Calculated properties

- SmAlO₃ perovskite, Sm 3d core-level photoemission, reference: fcc samarium, in space group 225: r2SCAN core-level shift -0.42 eV, initial-state contribution to the core-level shift -2.80 eV, final-state contribution to the CLS 2.38 eV
- Mg2Rh5GeB2 (P4/mbm): r2SCAN with spin–orbit coupling (remark: The undoped crystal's own electrons and holes change the coefficient by 10 μV/K or more up to 10²⁰ per cm³ at 300 K, up to 10²⁰ at 600 K and up to 10²¹ at 900 K, and the second set's often at heavier doping and lower temperature too. Those values hang on the overlap, and on giving electrons and holes the same relaxation time. r2SCAN can close a real gap) intrinsic electrical conductivity in the a direction divided by the relaxation time at 300 K 120 ×10¹⁸ per Ω m s, intrinsic electrical conductivity in the a direction divided by the relaxation time at 600 K 120 ×10¹⁸ per Ω m s, intrinsic electrical conductivity in the a direction divided by the relaxation time at 900 K 120 ×10¹⁸ per Ω m s, relaxation-time-normalized electrical conductivity of the undoped crystal parallel to the c axis at 300 K 220 ×10¹⁸ per Ω m s, relaxation-time-normalized electrical conductivity of the undoped crystal parallel to the c axis at 600 K 230 ×10¹⁸ per Ω m s, relaxation-time-normalized electrical conductivity of the undoped crystal parallel to the c axis at 900 K 240 ×10¹⁸ per Ω m s
- Cu1 S1 Sc1 Sr1 Te2 (Cmcm), holes: r2SCAN with spin–orbit coupling (remark: The undoped crystal's own electrons and holes change the coefficient by 10 μV/K or more up to 10¹⁸ per cm³ at 600 K and up to 10¹⁹ at 900 K, and the second set's often at heavier doping and lower temperature too. Those values hang on the gap, and on giving electrons and holes the same relaxation time. r2SCAN usually makes a gap too narrow. HSE06 gives these bands a gap of 0.90 eV) maximum PF/τ at 300 K with a Seebeck coefficient of at least 100 μV/K in magnitude 3.6 ×10¹⁰ W/(m K² s)
- F1 Sb1 Se2 Sr1 (P4/nmm): r2SCAN with spin–orbit coupling (remark: The undoped crystal's own electrons and holes change the coefficient by 10 μV/K or more up to 10¹⁹ per cm³ at 300 K, up to 10¹⁹ at 600 K and up to 10²⁰ at 900 K, and the second set's often at heavier doping and lower temperature too. Those values, of which some even have their sign reversed, hang on the gap, and on giving electrons and holes the same relaxation time. r2SCAN usually makes a gap too narrow. HSE06 gives these bands a gap of 0.06 eV) n_i at 300 K 3.8e+18 per cm³, n_i at 600 K 1.6e+19 per cm³, n_i at 900 K 3.9e+19 per cm³
- pyrite-type RuTe₂: r2SCAN E_form -0.39 eV atom⁻¹ [measured: formation enthalpy = -0.4184 eV/atom (powder, 298.15 K, Knudsen effusion mass spectrometry at 860-1030 K)]
- Hf3 N1 (P6₃22): PBEsol with spin–orbit coupling phonon cutoff energy 68 meV
- Ca2RhZrO6 (P21/c), at 600 K: r2SCAN 50% quantile of the κ_L-weighted phonon frequency distribution 74 cm-1, 90% quantile of the κ_L-weighted phonon frequency distribution 201 cm-1
- As1 Cu3 O4 (P-43m): r2SCAN (remark: has imaginary modes; may be too low, without LO-TO splitting) phonon cut-off frequency ν_max 726 cm-1